Computed values

With HSE06, we obtain for Mg2AsP3 (C2) a calculated band gap of 1.82 eV. As measured, LuVO4 (I41/amd) has a volume of 12.80 Å³/atom (298 K, diffraction). Calculations on scheelite LuVO4 with PET-MAD-S 1.6 (machine-learned potential) yield a volume of 11.3 Å³/atom. Calculations on K4Na2AsP (No. 187) with M08-HX yield a calculated band gap of 2.45 eV. Calculations on TiCu2Ag (No. 99) with HSE06 yield a calculated band gap of 0.00 eV. With HSE06, we obtain for Ba2FeAgO6 (No. 225) (remark: not the ground state) a volume of 13.0 Å³/atom. With LDA, we obtain for YIn4N5 (No. 119) a density of states within about 0.2 eV of the Fermi level of 0.041 states/eV per atom. With HSEsol, we obtain for Pt8NiPd (No. 83) (-1.6% biaxial strain in the (001) plane) a calculated band gap of 0.00 eV. With HSE06, we obtain for Ta2Cu (No. 69) a transverse speed of sound in a polycrystal of 1.983 km/s and an elastic Debye temperature of 262.8 K. With r²SCAN, we obtain for PtRh2Zn (Cmmm) an energy of formation of -0.22 eV/atom. Calculations on L12 VRh3 (-1.5% uniaxial strain along [111]) with PBEsol (remark: without LO-TO splitting) yield a top optical phonon of 247 cm-1. With SevenNet-0 (machine-learned potential), we obtain for MgZrPbO5 (No. 2) a bulk modulus of 121 GPa. With HSE06, we obtain for Al3BN4 (No. 215) (-0.5% biaxial strain in the (110) plane) a calculated band gap of 4.61 eV.